First-principles data

beta-Zr2N2S, ε_[1-100] = -1.5%, uniaxial by LDA -> volume per atom 13.9 A^3/atom [expt.: unstrained Zr2N2S (P63/mmc): volume = 14.47 Å³/atom (diffraction)]
tetragonal Sn2CO2 (#119), pressurized to 3 GPa by PBEsol -> volume per atom 13.8 A^3/atom
rhombohedral Al3V3N8 (#166), (0001) in-plane biaxial strain of -1.5% by PBE -> volume per atom 9.7 A^3/atom
hexagonal SrTiO3 (#194) by rigid-ion Morse (force field) -> volume per atom 12.6 A^3/atom [expt.: SrTiO3 (Pm-3m): volume = 11.91 Å³/atom (diffraction)]
B2 TiNi (#221), pressurized to 9 GPa by EAM (force field) -> volume per atom 13.3 A^3/atom [expt.: TiNi (P21/m) at ambient pressure: volume = 13.68 Å³/atom (diffraction)]
monoclinic Co2S3O8 (#15) by PBE+U -> volume per atom 15.1 A^3/atom
Ba2Hf2O5S (I4/mmm) by SevenNet-0 (machine-learned potential) -> volume per atom 16.4 A^3/atom
InGaSb2 (P3m1) by SevenNet-l3i5 (machine-learned potential) -> volume per atom 33.2 A^3/atom